tetragonal C2TaTi (space group #123), +2% [100] uniaxial strain; r²SCAN; lowest optical phonon frequency at Γ (imaginary shown as negative): 233.7 cm-1
monoclinic Fe3Mn (space group #10); PBE; net magnetic moment μ: 1.83 Bohr magnetons per atom
CuZnO2 (space group R3m); MACE-MPA-0 (machine-learned potential); lowest optical phonon frequency at Γ (imaginary shown as negative): 43.66 cm-1
Ga2PAs (space group Cm), +3% uniaxial strain along [100]; PBEsol+D3; V/N: 21.7 Å³/atom
rhombohedral HLiO6Ta2 (space group #146); SevenNet-l3i5 (machine-learned potential); lowest optical phonon frequency at Γ (imaginary shown as negative): -1388 cm-1
VSnSe4 (space group P-3m1); PBE+D3(BJ); crystal density: 6.014 g/cm3; mean nearest-neighbour (NN) spacing: 2.612 Å; a: 3.649 Å; length of lattice vector c: 11.63 Å; average Se-site bond length (3 nearest neighbors): 2.612 Å
ZrTaNb2N4 (space group P3m1); LAK (remark: doubtful: it includes the strain energy of another functional's geometry); formation enthalpy: -1.26 eV/atom
YScTi2O6 (space group P-3m1); PBE; net magnetic moment μ: 0.11 Bohr magnetons per atom
NbS4Sn, sheet; RPBE; near-Fermi-level density of states (DOS, window half-width ≈ 0.2 eV): 0.454 states/eV per atom
tetragonal Se4TiZr (space group #119), +3% [100] uniaxial strain; PET-MAD-S 1.6 (machine-learned potential); V/N: 24.8 Å³/atom; vs experiment: unstrained Se4TiZr (P2/m): volume 23.13 Å³/atom (diffraction)
tetragonal InN2Sc (space group #123), -0.5% [110] uniaxial strain; r²SCAN; average strain perpendicular to the loading direction: 0.145 %
rhombohedral GeSi13 (space group #146); PBEsol; directionally averaged hole effective mass (harmonic mean): 0.211 m_e; shear modulus (VRH average): 60.87 GPa; VRH-averaged elastic modulus E: 149.6 GPa; second-order elastic constant C11: 180.5 GPa; second-order elastic constant C12: 52.34 GPa
monoclinic Mo7Ta (space group #12); MACE-MPA-0 (machine-learned potential); lowest optical phonon frequency at Γ (imaginary shown as negative): 146.3 cm-1
rhombohedral CdTe2Zn (space group #160), [1-100], [0001] shear strain component = +2.4%; HSE06@PBE; calculated minimum direct band gap: 1.509 eV
Mn2AsBr (space group R3m); PBEsol; near-Fermi-level density of states (DOS, window half-width ≈ 0.2 eV): 0.493 states/eV per atom; mean Fermi speed: 2.617 10⁵ m/s; highest spin magnetic moment among all atomic sites: 3.156 μB
4H-zinc sulfide, (0001)-plane biaxial strain: +0.75%; LDA; calculated minimum direct band gap: 2.064 eV; vs experiment: unstrained ZnS (4H, P63mc): band gap 3.85 eV